DFT results

At the r²SCAN level, the (101) surface of Ni2AuSn (I4/mmm) (8.8 Å film) shows a surface energy of 1.07 J/m².

At the PET-MAD-S 1.6 (machine-learned potential) level, the (101) surface of Ta3WMo2 (P4/mmm) (9.1 Å film) shows a surface energy of 3.32 J/m².

At the r2SCAN50 level, RbLiSnBr3Cl3 (P1, triclinic) shows a calculated E_gap of 6.33 eV.

According to MACE-MPA-0 (machine-learned potential), substitutional sulfur on the oxygen site (site 2 of 3) in BaNbP2O8 (C2/m, monoclinic) (1 in every 24 substituted) has a substitutional energy of 2.84 eV.

At the PBEsol level, Cd3Hg2S3Se2 (C2, monoclinic) shows a bulk modulus B of 57 GPa.

At the r²SCAN level, a film, in (010) orientation, of MgHgS2 (ca. 9 Å thick, in the ordered crystal's own setting, outermost Hg sites occupied by Cd) shows an EA of 4.16 eV.

At the HSEsol level, Nb substituting for Mg in MgO (Fm-3m) (3.7% Nb) shows a calculated widest gap in the density of states around EF of 4.224 eV, a calculated energy gap between occupied and unoccupied states of 1.955 eV, a net spin magnetization integrated over the cell of 3 μ_B and a maximum spin magnetic moment on a single atom of 1.668 μ_B. As measured, undoped MgO (rock salt, Fm-3m) has a band gap of 7.83 eV.

According to optB88-vdW, a neutral gallium vacancy (site 1 of 3) in Sr2Pt3Ga4Sn (P-4m2, tetragonal) (calculated in a cell of 30 atoms) has an electronic density of states near the Fermi level (within about 0.4 eV) of 0.444 states/eV per atom.

According to r2SCAN+rVV10, P substituting for S (next to 3 In and 1 Mg) in MgMnIn4S8 (R3m) (1 in 16) (remark: not the ground state; doubtful: it includes the strain energy of another functional's geometry) has a substitutional energy of 2.50 eV.

At the r2SCAN+SOC level, a neutral niobium vacancy in NbMoN2 (P-6m2, hexagonal) (calculated in a cell of 36 atoms) shows an electronic density of states near the Fermi level (within about 0.4 eV) of 0.342 states/eV per atom.

At the r2SCAN+rVV10 level, MoPtNi2 (100) (I-4m2, tetragonal) (7.3 Å thick film) shows a surface energy of 3.09 J/m².

At the PET-MAD-S 1.6 (machine-learned potential) level, Ta5Ru (010) (Cmmm, orthorhombic) (6.8 Å thick film) shows a surface energy of 2.90 J/m².